## monoclinic CsTe4 in P21/c
r2SCAN+rVV10 results
rigidity modulus: 8 GPa
Young's modulus E: 20 GPa

## orthorhombic palladium monogermanide, interstitial phosphorus atom
DFT (r2SCAN) results
remark: with the framework broken
binding energy of a single interstitial P atom: -2.56 eV

## orthorhombic Ba4As4Se11 in Pnnm
hybrid DFT (HSE06) results
calculated VBM–CBM gap: 1.57 eV

## Y6Rh2C in P21/c
DFT (r2SCAN) results
formation energy from the elements: -0.56 eV per atom

## triclinic AgCu3Al4Te8 in P1
r2SCAN+rVV10 results
volumetric mass density: 5.33 g/cm³
formation energy ΔE_cp relative to the most competing phases: 4 meV atom⁻¹
E_coh: 3.55 eV per atom

## Sc6GeTe5 in C2/m
r2SCAN+rVV10 results
elongation of the equilibrium morphology: 1.02
degree of flatness of the equilibrium particle shape: 1.007
fraction of the Wulff shape covered by the predominant {hkl} family: 60 %
weighted surface energy γ̄ (Wulff shape): 0.65 J/m2
energy of formation of a 5 nm nanocrystal: -1.168 eV per atom
degree of sphericity of the equilibrium crystal habit: 0.83

## orthorhombic La5Pb2Sn2 in Cmce
r2SCAN+rVV10 results
remark: the magnetic order is undecided
net spin moment: 0.08 μB per atom

## trigonal BaCd2O3 in P-3m1
DFT (r2SCAN) results
volume per atom: 15.3 Å³ per atom

## trigonal Hf2CH2 in P-3m1
DFT (r2SCAN) results
formation energy from the elements: -0.89 eV per atom

## α-MnMoO4-type chromium orthovanadate in C2/m
r2SCAN+U results
volume per atom: 11.8 Å³ per atom
observed: volume 11.66 Å³/atom (293 K, diffraction)

## orthorhombic HgCdAsBr in Pmma
NEVPT2 results
ligand-field excitation energy to the ⁴T_1(F) state of cobalt(II): 0.625 eV
Co²⁺ ⁴A_2 → ⁴T_1(P) transition energy: 2.24 eV

## hexagonal yttrium carbonate fluoride in P-62c
hybrid DFT (HSE06) results
calculated VBM–CBM gap: 6.68 eV

## tetragonal TaNi2 in I4/mmm, (112)-oriented surface, NSP calculation
DFT (r2SCAN) results
surface energy γ: 2.65 J/m2

## monoclinic BiSb7Te12 in C2/m, substitutional iron on the antimony site
the study of a defect (r2SCAN+rVV10, against HSE06's band edges) results
defect formation enthalpy at mid-gap E_F under the growth conditions most favourable to the defect: 0.37 eV

## Bi5Os2O12 in C2/m
r2SCAN+rVV10 results
maximum on-site magnetic moment: 0.62 Bohr magnetons
saturation magnetic polarisation J_s: 0.00 T
FM stabilisation energy against the most favourable competing order: -46 meV per magnetic atom

## α-copper(II) orthovanadate in P-1
r2SCAN+U+rVV10 results
volumetric mass density: 4.61 g/cm³
formation energy ΔE_cp relative to the most competing phases: 11 meV atom⁻¹
observed: density 4.5 g/cm³ (mcbirneyite, calculated from X-ray cell)

## orthorhombic Ga5Sb3Te3 in Pmm2
r2SCAN+rVV10 results
volumetric mass density: 5.53 g/cm³
formation energy ΔE_cp relative to the most competing phases: 24 meV atom⁻¹
E_coh: 3.10 eV per atom

## tetragonal ScNb2Al4 in I4/mmm, (321)-oriented surface
DFT-PBEsol results
work function: 4.10 eV

## alpha-niobium dioxide in I41/a
evGW0 results
calculated VBM–CBM gap: 1.37 eV
observed: band gap 0.88 eV

## MnSiO3 in C2/c, neutral Mn vacancy, Mn-rich
r2SCAN+U results
formation energy E_f: 4.06 eV

## cubic Mn3Pd9In3Al in Pm-3m
DFT (r2SCAN) results
volume per atom: 15.7 Å³ per atom

## CaGe4O9 in C2
HSE06 with spin-orbit coupling results
calculated VBM–CBM gap: 5.17 eV

## Pb3UO6 in Pnma
DFT (r2SCAN) results
bulk modulus B: 64 GPa

## Tb2RhAl4Si2 in I4/mmm
DFT (r2SCAN) results
remark: 4f moments left out
net spin moment: 0.00 μB per atom

## LaCuIn in P-62m, (10-10) surface
DFT (r2SCAN) results
surface energy γ: 1.12 J/m2

## hexagonal ruthenium monoboride in P-6m2, dilute Mg solute
DFT (r2SCAN) results
enthalpy of dissolution per Mg atom: 2.08 eV
solution energy of Mg referenced to its chemical potential at saturation: 2.60 eV
volume change per Mg solute atom: 3.4 Å^3

## cubic potassium thioantimonate in I-43m, NSP calculation
HSEsol results
calculated direct band gap: 3.54 eV
volumetric mass density: 2.69 g/cm³

## tetragonal ScNiBN in P4/nmm
DFT (r2SCAN) results
volume per atom: 10.0 Å³ per atom

## trigonal Ta3Cr8Al in P3m1
DFT (r2SCAN) results
net spin moment: 0.00 μB per atom

## orthorhombic Mn2Fe3Ga3 in Cmmm
DFT (r2SCAN) results
volume per atom: 12.8 Å³ per atom

## K2BrCl in R-3m
hybrid DFT (HSE06) results
calculated direct band gap: 5.86 eV

## rhombohedral K2Sn2O3 in R-3m
DFT (r2SCAN) results
bulk modulus B: 33 GPa